Benchmark for Tm2Ni21B6 (Fm-3m)

Lattice constant a: calculated: PBE 10.63 Å | measured: 10.633 Å (diffraction); 10.643 Å (298 K)
Volume: calculated: r2SCAN 10.1 Å³/atom; PBE 10.35 Å³/atom | measured: 10.36 Å³/atom (diffraction)